According to r²SCAN, tetragonal Si5C3Ge2 (I-4m2) has an E_f of 0.21 eV atom⁻¹. At the PBE+SOC level, a (010)-oriented orthorhombic InI surface (Cmcm) (12.5 Å slab) shows an E_vac − E_VBM of 4.78 eV. Experiment gives TiO2 (anatase, I41/amd) a smallest direct gap of 3.5 eV. At the PBE0 level, TiO2-II shows a theoretical direct gap Eg,dir of 5.034 eV. According to GGA-PBEsol, a (110)-oriented L10 PtCo surface (P4/mmm) (5.6 Å slab) has a magnetic moment of 1.19 μB/atom. According to GGA-PBEsol, a (10-10)-oriented delta-SnAu surface (P63/mmc) (15.0 Å slab) has a density of electronic states g(E) within roughly 0.2 eV on either side of the Fermi level of 0.424 states/eV per atom. According to optB88-vdW, Ta3W3C5 (Cm) has an E_f of -0.33 eV atom⁻¹. Measurements on FeIr3 (Pm-3m) find a = 3.792 Å (chengdeite). At the GGA-PBEsol level, FeIr3 (Pm-3m) (remark: doubtful) shows a unit cell dimension a of 3.746 Å. In experiments on GeO2 (P42/mnm), the volume is 9.26 Å³/atom (diffraction). According to PBE+D3(BJ), hexagonal GeO2 (P6422) has a cell volume per atom of 16.6 Å^3/atom. At the r²SCAN level, a sheet of MoReS4 (Pmmn) (1 layer) shows an E_vac − EF of 4.63 eV. According to GGA-PBE, the (11-20) surface of Al2NP (P3m1) (7.0 Å film) has a surface energy of 0.35 J/m². According to GGA-PBEsol, a (010)-oriented monoclinic SnInAg2 surface (P21/m) (4.9 Å slab) has an E_vac − EF of 4.31 eV. According to GGA-PBE, a (11-20)-oriented rhombohedral Al2Ga2InAs5 surface (R3m) (6.1 Å slab) (remark: doubtful: it includes the strain energy of another functional's geometry) has a surface energy of 0.59 J/m². At the PBE+D3(BJ) level, neutral Li_i in hexagonal Li3N (P6/mmm) (32 atoms/cell) shows a theoretical HOMO-LUMO energy gap ΔEHL of 0.000 eV. At the PW91 level, the (010) surface of TiPtSi (Pnma) (9.4 Å film) (remark: doubtful: it includes the strain energy of another functional's geometry) shows a surface energy of 2.19 J/m². According to GGA-PBEsol, cubic ordered PbTe0.25S0.75 (Pm-3m) has a cell volume per atom of 27.8 Å^3/atom. At the GGA-PBE level, tetragonal In8AgNi3 (P422) shows a theoretical band gap Eg of 0.00 eV. At the DFT-LDA level, hexagonal NbSiC2 (P63mc) shows a density of electronic states g(E) within roughly 0.4 eV on either side of the Fermi level of 0.401 states/eV per atom. At the r²SCAN level, Zr_Hf (next to 6 N) in rhombohedral HfTiCN (R3m) (25% Zr substitution) shows a density of electronic states g(E) within roughly 0.4 eV on either side of the Fermi level of 0.273 states/eV per atom. At the DFT-LDA level, a (110)-cut slab of InP (roughly 8 Å in thickness, outermost P sites occupied by As) shows a CBM depth below vacuum of 4.07 eV. At the PET-OMat-S (machine-learned potential) level, monoclinic ZrHfCo4Si4 (C2/m) shows a modulus of rigidity (Hill average) of 98.94 GPa and a Hill-averaged Young's modulus of 250.8 GPa. At the DFT-LDA level, trigonal Ta2Na3SbO9 (P-3m1) shows an electron effective mass of 0.84 mₑ. At the PET-OMat-S (machine-learned potential) level, a (100)-oriented tetragonal Ga2InSb3 surface (I-4m2) (8.7 Å slab) shows a surface energy of 0.40 J/m². According to GGA-PBE, a (11-20)-oriented hexagonal NbTiN2 surface (P-6m2) (7.4 Å slab) has an E_vac − EF of 3.90 eV. In the lab, bulk ZnS (cubic, F-43m) shows a band gap of 3.68 eV (298 K). At the optB88-vdW level, a (110)-oriented zinc blende ZnS surface (F-43m) (15.1 Å slab) shows a theoretical direct gap Eg,dir of 2.274 eV. At the GGA-PBEsol level, Br_Se (site 2 of 3) in a sheet of W3Se5S (site fraction 1/20) (remark: doubtful) shows a substitution energy of 1.54 eV. Experimentally, AgCaAs (P-62m) has a volume of 21.32 Å³/atom (diffraction). At the PET-MAD-S 1.6 (machine-learned potential) level, hexagonal AgCaAs (P63/mmc) shows a cell volume per atom of 22.4 Å^3/atom. According to GGA-PBEsol, a (010)-cut slab of CoB (thickness: approx. 11 Å) has a unit cell dimension a of 2.813 Å, a lattice parameter b of 3.019 Å, an average nearest-neighbor distance ⟨dNN⟩ of 1.949 Å and a separation of the outermost nuclei along the surface normal of 9.049 Å. According to PBE+D3, neutral V_Pb in tetragonal PbLi4Se2I2 (P4/mmm) (36 atoms/cell) (remark: doubtful: the moment doesn't fit the electron count, so bands are partly filled on this k-mesh) has a total spin moment per cell of 0.853 μ_B and a maximum spin magnetic moment on a single atom of 0.340 μ_B. At the r²SCAN level, Pt substituting for Ru in LaRu2Al2B (P4/mmm) (1 in 8) (remark: doubtful: it includes the strain energy of another functional's geometry) shows a substitution energy of -0.30 eV. At the GGA-PBEsol level, H substituting for O (site 3 of 4) in KRbAl2Ge2O8 (P3) (12.5% H) shows a total spin moment per cell of 0.999 μ_B and a maximum spin magnetic moment on a single atom of 0.274 μ_B. At the GGA-PBE level, C substituting for As (site 2 of 2) in Al4PAs3 (Amm2) (16.7% C) shows a theoretical maximum gap around the Fermi energy of 0.842 eV and a theoretical HOMO-LUMO energy gap ΔEHL of 0.000 eV. At the GGA-PBE level, CuAu-ordered In0.5Al0.5As (P-4m2) (biaxially strained by +3% in the (001) plane) shows a unit cell dimension a of 4.328 Å and a c-axis lattice parameter of 5.765 Å.